Calculated properties

1. MnCo in Pm-3m: PBEsol+DMFT computed E$_{g}$ 0.00 eV
2. SrNiSi3 in I4mm: DFT-HSE06 computed E$_{g}$ 0.00 eV
3. NbMo4, (010) film, about 9 Å thick ({110} on the underlying cubic axes): SG4 computed E$_{g}$ 0.00 eV
4. Hf$_{4}$NbMoN$_{6}$ in Amm2: HISS+SOC computed E$_{g}$ 0.00 eV
5. Co2Pd2Ni in I4mm, (110) surface, 3.7 Å film: HSEsol computed E$_{g}$ 0.00 eV
6. Pt$_{4}$NiAl$_{5}$ in Cmmm: DFT-r2SCAN computed E$_{g}$ 0.00 eV
7. NbMo$_{3}$S$_{8}$ in Cm: HSE12s computed E$_{g}$ 0.00 eV
8. ordered Rb$_{2}$Al$_{0.5}$InGa$_{0.5}$As$_{2}$O in P1: DFT-HSE06 computed E$_{g}$ 1.82 eV
9. ordered PbSnSe$_{1.5}$Te$_{0.5}$ in Amm2: PBE0-1/3 computed E$_{g}$ 1.38 eV
10. V$_{2}$Mn$_{3}$Al(101) in P4/mmm, 8.2 Å thick film: SOGGA (remark: doubtful) computed E$_{g}$ 0.00 eV
11. Ba$_{8}$Au$_{2}$P(110) in C2/m, 15.9 Å thick film: DFT-HSE06 computed E$_{g}$ 0.00 eV
12. ZrV$_{2}$SnSe$_{8}$ in C2: HSE06+D3(BJ) (remark: doubtful: the cells may differ in a second way, such as a distortion that only some of them made, so their differences needn't come from the stated change) computed E$_{g}$ 0.00 eV
13. Sc$_{4}$RhInGa$_{2}$(11-20) in R-3m, 11.8 Å thick film: optPBE-vdW computed E$_{g}$ 0.00 eV
14. ZrS$_{2}$ in R-3m: HSE06+D3 computed E$_{g}$ 1.76 eV [measured: ZrS2 (1T, P-3m1): band gap = 1.7 eV]
15. BaMgInGa$_{3}$ in P3m1: DFT (LDA) computed E$_{g}$ 0.00 eV
16. AlP$_{3}$, slab cut parallel to the (10-11) plane, t ≈ 10 Å, outermost Al atoms replaced with Ga: DFT-HSE06 computed E$_{g}$ 0.51 eV
17. ordered K$_{0.5}$Li$_{0.5}$Br(010) in Cmcm, 7.2 Å thick film: mBEEF computed E$_{g}$ 4.60 eV
18. Ru$_{3}$Ga$_{2}$Al(100) in Cmmm, 6.3 Å thick film: DFT-PBEsol computed E$_{g}$ 0.00 eV
19. CaMgBi(100) in I4/mmm, 4.5 Å thick film: DFT-HSE06 computed E$_{g}$ 0.51 eV
20. RbPbTlBr$_{6}$(11-20) in P312, 3.8 Å thick film: PBEsol+D3(BJ) computed E$_{g}$ 2.02 eV
21. Fe$_{2}$Co$_{5}$Si(100) in Pbam, 12.0 Å thick film: DFT-r2SCAN computed E$_{g}$ 0.00 eV
22. Y$_{8}$ZnAl$_{2}$ in C2/m: DFT-PBEsol computed E$_{g}$ 0.00 eV
23. Ca$_{3}$Ni$_{2}$Sn$_{4}$(010) in C2/m, 9.1 Å thick film: DFT-r2SCAN computed E$_{g}$ 0.00 eV
24. SrCa3Zr4O12 in Pm: DD-r2SCANH computed E$_{g}$ 6.38 eV